We ran r2SCAN on HoFe₆Ga₆ in No. 71 and found that its volume per atom is 14 Å3/atom.

We ran r2SCAN on the (1 1 1) surface plane of NaAg₇Ga₈O₁₆ in No. 1 (remark: may be polar) and found that its specific surface energy is 1.0 J/m².

When LiTaSiO₅ in No. 15 is calculated with r2SCAN, the E_f is -3.0 eV atom⁻¹.

When the (1 1 0) surface plane of Sn₆SiO₈ in No. 216 is calculated with the study of adsorption in HSE06 (starting from r²SCAN's structures), the CO adsorption energy (HSE06) is -0.03 eV.

When double perovskite tricalcium tungstate is calculated with HSEsol, the E_f is -2.9 eV atom⁻¹. Measurements on it find a formation enthalpy of -2930 kJ/mol (298 K, thermochemical tables).

When CdAu2SnTe2Se2 in C2 is calculated with r²SCAN+rVV10, without spin-orbit coupling, averaged at 300 K, over all directions, the avg. mh* is 0.74 m_0.

When monoclinic Cr₃Te₄ (double counting: fixed, kelvin: 600) is calculated with r²SCAN+DMFT at 600 K with a fixed double counting, the smaller of the magnetic-ion shares of the valence and conduction band edge states in DMFT, taken as 0 when no gap exists or a wide band sets it is 0.00 %.

When strontium orthostannate in No. 64 is calculated with DD-r²SCANH with spin-orbit coupling, the computed VBM–CBM gap is 6.0 eV. Experimentally, it has an optical gap of 4.6 eV (roughly, at an unstated temperature, by optical absorption).